First-principles data

Within PBEsol, CoAl5(100) (space group I4/mcm, #140) (spin polarisation off) is found to have a specific surface energy of 1.49 J/m2. Within r2SCAN, Cr2Ni (space group P42/mnm, #136) is found to have a formation energy per atom of 0.11 eV per atom. Sc3PN(131) (space group Cmcm, #63) was studied in r²SCAN+rVV10, where its specific surface energy equals 1.52 J/m2. AgHC2O2(10-2) (space group P21/c, #14) was studied in the study of adsorption in HSE06+D4 (starting from r²SCAN+rVV10's structures), where its E_ads of CO (HSE06+D4) equals -0.53 eV. Ti24Ga8C16O (space group P-6m2, #187) (spin polarisation off) was studied in r2SCAN, where its formation energy per atom equals -0.96 eV per atom. Within r²SCAN+rVV10, rock-salt SnTe (space group Fm-3m, #225) is found to have a shear modulus G of 32 GPa and a Young's modulus of 78 GPa. Experiment gives it a shear modulus of 20.8 GPa (isotropic average of measured elastic constants) and a Young's modulus of 51.2 GPa (ultrasonic pulse echo). Within G0W0@r²SCAN, with the vacuum from r²SCAN, BaSeO4(001) (space group I41/a, #88) is found to have an ionisation potential of the most stable crystal face from one-shot GW of 9.01 eV and a depth of the G0W0 conduction band minimum below the vacuum level at the most stable surface of 1.72 eV. Within r²SCAN+rVV10, the (001) surface of ZrSI (space group Pmmn) is found to have a specific surface energy of 0.14 J/m2. ZnAlSbTe (space group R3m) was studied in r2SCAN, where its ε_elec from r2SCAN equals 9.02. Within r²SCAN+rVV10, MoGe (space group P213, #198) is found to have a theoretical energy gap of 0.00 eV. YPd5Au2 (space group I4/mmm, #139) was studied in r2SCAN, where its average volume per atom equals 16.7 A^3/atom. V_O⁰ in La3Re2O10 (space group C2/m, #12) was studied in r2SCAN, where its change in net magnetic moment per vacancy equals 0.00 μ_B. Within r2SCAN, the (100) surface of NaWO3 (space group Pm-3m) is found to have an adsorption energy E_ads of F at the r2SCAN level of -2.505 eV. LiSbO3 (space group Pnna, #52) was studied in r2SCAN, where its formation energy per atom equals -1.85 eV per atom. Within r2SCAN, the (110) surface of Sc2ZrAg (space group Fm-3m) is found to have a specific surface energy of 1.23 J/m2. Within r2SCAN, Nb4SiC2(20-21) (space group P63/mmc, #194) is found to have a specific surface energy of 2.30 J/m2. Within r2SCAN, PrNi4B (space group P6/mmm, #191) is found to have a density ρ of 8.38 g/cc, an energy above the lowest-energy combination of other phases of -8 meV/atom and a density of states at the Fermi energy of 0.38 per eV per atom. Sc7Ni2Te2 (space group Imm2, #44) was studied in r2SCAN (remark: the magnetic order is undecided), where its magnetic moment per atom equals 0.06 μB per atom. AgCTeO3F3 (space group R-3) was studied in r²SCAN+rVV10, where its formation energy per atom equals -0.98 eV per atom. Within r²SCAN+rVV10, ordered Hg0.8Zn0.2Se (space group R3m, #160) is found to have an average volume per atom of 27.6 A^3/atom. TmCuGa (space group Pnma, #62) was studied in r2SCAN, where its shear modulus G equals 58 GPa and its Young's modulus equals 145 GPa. Within r2SCAN, Ag2CdSnSe3S(101) (space group P1, #1) is found to have a specific surface energy of 0.31 J/m2. Within r²SCANh, Al15BC8S8 (space group C2) is found to have a density ρ of 2.67 g/cc and an energy above the lowest-energy combination of other phases of 36 meV/atom. Within r²SCAN+rVV10, CaSnTeO6(10-12) (space group P312, #149) (remark: may be polar) is found to have a specific surface energy of 1.36 J/m2. Within r²SCAN, harmonic, Zr3C2N (space group P-3m1, #164) is found to have a frequency of the lowest-lying optic mode at the Brillouin-zone centre (r²SCAN, imaginary taken as negative) of 136 cm^-1, an ω_max(Γ) (r2SCAN, no LO-TO splitting) of 628 cm^-1, a lowest wavenumber of the cell-doubling phonons calculated with r2SCAN (negative if imaginary) of 89 cm^-1, a frequency of the leading phonon instability in r²SCAN (negative, 0 if no mode is unstable) of 0 cm^-1, an ω_max (r2SCAN) of 664 cm^-1 and a ⟨ω_ph⟩ (r2SCAN) of 362 cm^-1. Ar_i in ordered InAs0.75P0.25 (space group P-43m, #215) was studied in r²SCAN+rVV10, where its binding energy of a single interstitial Ar atom equals -3.05 eV, its partial atomic volume of a single added Ar atom equals 24.6 Å^3 and its change in the cell's net magnetic moment due to a single argon interstitial equals 0.00 μ_B. Within r2SCAN, Rb2LiVO4 (space group Cmc21, #36) is found to have a K_0 of 38 GPa. Within r2SCAN, Heusler LiRhGa2 is found to have a shear modulus G of 42 GPa and a Young's modulus of 114 GPa. Si(CN2)2 (space group Pn-3m) was studied in r2SCAN, where its magnetic moment per atom equals 0.00 μB per atom. TiBe8Si7As4P12 (space group P1, #1) was studied in an optimally tuned hybrid (PBE-based), where its tuned percentage of short-range HF exchange equals 17.2 % and its Wannier function spread (tuning orbital) equals 2.89 Å². Within r2SCAN, Sc2ZrO (space group Cmmm, #65) is found to have a theoretical energy gap of 0.00 eV. TaO (space group Pm-3m, #221) was studied in r2SCAN, where its formation energy per atom equals -2.16 eV per atom.